Computed values

## La3FeAl2O9 (P4/mmm), +1% uniaxial strain along [001]
DFT (PBEsol) results
mean lateral strain ε<sub>lat</sub>: -0.252 %

## Ni<sub>2</sub>GaBi (Pmn2<sub>1</sub>), -0.75% [001] uniaxial strain
SevenNet-l3i5 (machine-learned potential) results
E(ε) − E(0): 0.174 meV atom⁻¹
axial stress under uniaxial loading (tensile positive): -0.469 GPa

## wurtzite InSb
SevenNet-0 (machine-learned potential) results
polycrystalline shear modulus in the Voigt-Reuss-Hill approximation: 12.79 GPa
Young's modulus (Voigt–Reuss–Hill average): 34.43 GPa
elastic stiffness c11: 54.68 GPa
elastic stiffness c12: 30.34 GPa
elastic stiffness c13: 25.66 GPa
elastic stiffness c33: 62.13 GPa
experiment: InSb (F-43m): shear modulus = 23 GPa (isotropic average); InSb (zincblende, F-43m): Young's modulus = 61.9 GPa (isotropic polycrystal average)

## ZrSiC<sub>2</sub> (P3m1), P3m1-type order, 25% pairs of dissimilar atoms
HSE06@PBE results
calculated band gap E<sub>g</sub>: 1.38 eV

## cubic BaZrO<sub>3</sub>
DFT (PBEsol) results
Poisson's ratio (Voigt–Reuss–Hill average): 0.250
polycrystalline longitudinal sound velocity: 6.865 km/s
v<sub>t</sub> (polycrystal): 3.966 km/s
θ<sub>D</sub> from the mean sound velocity: 535.5 K
experiment: Poisson's ratio = 0.237 (polycrystal, 96% dense, 298 K), Debye temperature = 544 K (from elastic constants, ultrasonic pulse echo)

## MoSnS<sub>4</sub> (P-4m2)
DFT (PBEsol) results
density of states N(E) averaged over approximately E<sub>F</sub> ± 0.2 eV: 0.797 states/eV per atom

## cubic perovskite SrRuO<sub>3</sub>
DFT (PBEsol) results
crystal density: 6.569 g/cc
⟨d<sub>NN</sub>⟩: 2.118 Å
unit-cell edge length a: 3.911 Å
closest interatomic contact involving ruthenium: 1.956 Å
experiment: SrRuO3 (orthorhombic, Pnma): density = 6.484 g/cm³

## CeAgCuGe2 (I-4m2), -0.5% biaxial strain in the (001) plane
DFT (PBE) results
volume per atom: 19.2 Å³ per atom